{"compound": "L10 NiFe", "system": "external pressure of 3 GPa", "method": "PET-OMat-S (machine-learned potential)", "mean atomic volume [Å³ per atom]": 11.0, "experimental value": "NiFe (P4/mmm) at ambient pressure: volume = 11.49 Å³/atom (diffraction)"}
{"compound": "ordered Ba0.5Sr0.5ZrO3", "space_group": "Amm2, No. 38", "system": "ε_biax = +3% in the (010) plane, all other strains zero", "method": "DFT-PBE", "average in-plane stress (tensile positive) [GPa]": 8.264}
{"compound": "ordered InCl0.5Br0.5", "system": "two-dimensional (2D) nanosheet, strained +1% along both in-plane axes", "method": "DFT-r2SCAN", "mean nearest-neighbor separation [Å]": 2.859, "thickness between the outermost atoms [Å]": 3.482, "shortest Cl–neighbor distance in the first coordination shell [Å]": 2.819, "longest Cl bond length in the first coordination shell [Å]": 3.253}
{"compound": "ordered Ta2.5Nb2.5Si3", "space_group": "I-4, No. 82", "system": "(001) in-plane biaxial strain of +1.6%", "method": "DFT-PBE", "electronic density of states near the Fermi level (within about 0.4 eV) [states/eV per atom]": 0.411, "ΔE vs. the undeformed cell [meV/atom]": 9.763, "average in-plane stress (tensile positive) [GPa]": 6.092}
{"compound": "ordered K0.5Na0.5HS", "space_group": "Pm, No. 6", "system": "(001) in-plane biaxial strain of -1%", "method": "PET-OMat-S (machine-learned potential)", "ΔE vs. the undeformed cell [meV/atom]": 0.195, "average in-plane stress (tensile positive) [GPa]": -0.159}
{"compound": "Hf2ZrSe6", "space_group": "P-3m1, No. 164", "system": "(0001) in-plane biaxial strain of -0.8%", "method": "rev-vdW-DF2", "ΔE vs. the undeformed cell [meV/atom]": 1.421, "average in-plane stress (tensile positive) [GPa]": -1.142}
{"compound": "CSi3", "space_group": "P3m1", "system": "+0.5% biaxial strain in the (0001) plane", "method": "DFT-r2SCAN", "(0001) out-of-plane strain [%]": -0.207}
{"compound": "InGaO2", "space_group": "P-6m2", "method": "AM05", "remark": "doubtful", "electronic density of states near the Fermi level (within about 0.2 eV) [states/eV per atom]": 0.092}
{"compound": "Ru3Pt", "space_group": "Pm-3m, No. 221", "method": "DFT-PBE", "crystal density [g/cm³]": 14.59, "mean nearest-neighbor separation [Å]": 2.717, "lattice constant a [Å]": 3.842, "Ru-site bond length averaged over the 12 nearest neighbours [Å]": 2.717}
{"compound": "ordered In0.5Ga0.5S0.25Se0.75", "space_group": "P3m1, No. 156", "system": "-3% [11-20] uniaxial strain", "method": "SevenNet-0+D3(BJ) (machine-learned potential)", "remark": "without LO-TO splitting", "highest-frequency Γ mode without LO–TO splitting [1/cm]": 271}
{"compound": "MnTi2SnO6", "space_group": "R3, No. 146", "method": "DFT (LDA)", "maximum spin magnetic moment on a single atom [μB]": 4.453}
{"compound": "RuNiAl2", "space_group": "P4/mmm, No. 123", "system": "(001) in-plane biaxial strain of +1%", "method": "DFT-PBEsol", "mean atomic volume [Å³ per atom]": 12.7}
{"compound": "zirconium(IV) sulfide", "system": "two-dimensional (2D) nanosheet, +0.75% uniaxial strain along the shortest lattice vector", "method": "WC", "ΔE vs. the undeformed cell [meV/atom]": 0.357, "2D uniaxial stress σ (positive in tension) [N/m]": 0.559}
{"compound": "Hf2CoPt3Si4", "space_group": "C222, No. 21", "method": "DFT-PBE", "magnetic moment [μ_B/atom]": 0.08}
{"compound": "ordered Ge0.5Si2Sn0.5C2", "space_group": "Imm2, No. 44", "method": "r²SCAN+rVV10", "remark": "doubtful: it includes the strain energy of another functional's geometry", "E_form [eV atom⁻¹]": 0.04}
{"compound": "PtNi5", "space_group": "P2/m, No. 10", "system": "uniaxially strained by +2.25% along [010], zero transverse strain", "method": "DFT-PBE", "electronic density of states near the Fermi level (within about 0.2 eV) [states/eV per atom]": 1.684, "degree of spin polarisation around E_F [%]": -75.03, "maximum spin magnetic moment on a single atom [μB]": 0.722, "ΔE vs. the undeformed cell [meV/atom]": 5.489, "tension-positive uniaxial stress [GPa]": 6.721}
{"compound": "GeSi3", "space_group": "Imm2", "system": "+1.5% biaxial strain in the (010) plane", "method": "DFT (LDA)", "mean atomic volume [Å³ per atom]": 20.8}
{"compound": "ordered Mg0.75Zn0.25S", "space_group": "Pm-3m, No. 221", "system": "(001) in-plane biaxial strain of -1.5%", "method": "r²SCAN0", "remark": "doubtful: the step to a band edge, which was taken from another method's bands, may not hold here", "computed bandgap [eV]": 2.19}
{"compound": "CaCl2-type calcium bromide", "space_group": "Pnnm, No. 58", "method": "DFT-PBEsol", "mean atomic volume [Å³ per atom]": 31.9, "experimental value": "volume = 32.74 Å³/atom (diffraction)"}
{"compound": "Ta2NbC3", "space_group": "P-6m2", "system": "-2% uniaxial strain along [0001]", "method": "DFT-r2SCAN", "electronic density of states near the Fermi level (within about 0.4 eV) [states/eV per atom]": 0.404}
{"compound": "MoCoSi", "space_group": "F-43m", "system": "on the lattice of HfCoSi", "method": "MS2", "remark": "doubtful", "degree of spin polarisation around E_F [%]": 88.20}
{"compound": "Cu2InAlSe4", "space_group": "P-3m1", "method": "r²SCAN+D3(BJ)", "mean atomic volume [Å³ per atom]": 23.7}
{"compound": "AuGa3", "space_group": "Fm-3m, No. 225", "method": "DFT-PBEsol", "mean atomic volume [Å³ per atom]": 17.5}
{"compound": "gold dioxide", "space_group": "P4_2/mnm, No. 136", "method": "DFT-r2SCAN", "electronic density of states near the Fermi level (within about 0.2 eV) [states/eV per atom]": 0.285}
{"compound": "YScInN3", "space_group": "P3m1, No. 156", "system": "+3% shear, axes [11-20] and [1-100]", "method": "DFT-PBE", "mean nearest-neighbor separation [Å]": 2.313, "shortest Y–neighbor distance in the first coordination shell [Å]": 2.378, "longest Y bond length in the first coordination shell [Å]": 2.404}
{"compound": "GdCoNi4", "space_group": "Cmmm, No. 65", "system": "+1% [100] uniaxial strain", "method": "DFT-PBEsol", "lattice constant a [Å]": 4.932, "lattice constant b [Å]": 8.243, "c [Å]": 3.899, "crystal density [g/cm³]": 9.448, "mean nearest-neighbor separation [Å]": 2.446, "shortest Gd–neighbor distance in the first coordination shell [Å]": 2.787}
{"compound": "6H-silicon carbide", "system": "initial structure: P63mc", "method": "DFT-PBE", "remark": "doubtful: it includes the strain energy of another functional's geometry", "E_form [eV atom⁻¹]": -0.27, "experimental value": "formation enthalpy = -65.2 kJ/mol (6H, 298 K)"}
{"compound": "MnFe", "space_group": "Pm-3m, No. 221", "system": "uniaxially strained by +3% along [111], zero transverse strain", "method": "DFT-PBEsol", "mean nearest-neighbor separation [Å]": 2.409, "shortest Fe–neighbor distance in the first coordination shell [Å]": 2.409, "longest Fe bond length in the first coordination shell [Å]": 2.473}
{"compound": "magnesia", "system": "two-dimensional (2D) nanosheet", "method": "DFT-PBE", "maximum zone-centre phonon frequency ω_max of the modelled cell [1/cm]": 633.8}
{"compound": "ordered W0.5Mo0.5Se0.25Te1.75", "space_group": "P3m1, No. 156", "system": "ε_biax = -3% in the (0001) plane, all other strains zero", "method": "optB88-vdW", "computed bandgap [eV]": 0.47}
{"compound": "Bi3SbTe6", "system": "two-dimensional (2D) nanosheet, +2.4% uniaxial strain along the shortest lattice vector", "method": "revPBE+D3(BJ)", "computed E_g (direct) [eV]": 1.058}
{"compound": "Li3Au", "space_group": "Fm-3m, No. 225", "method": "revPBE", "electronic density of states near the Fermi level (within about 0.2 eV) [states/eV per atom]": 0.334, "Fermi-surface average of v_F [10⁵ m/s]": 7.266, "Hill shear modulus [GPa]": 11.54, "isotropic Young's modulus in the Voigt–Reuss–Hill (VRH) scheme [GPa]": 31.30, "c11 [GPa]": 39.61, "c12 [GPa]": 34.67}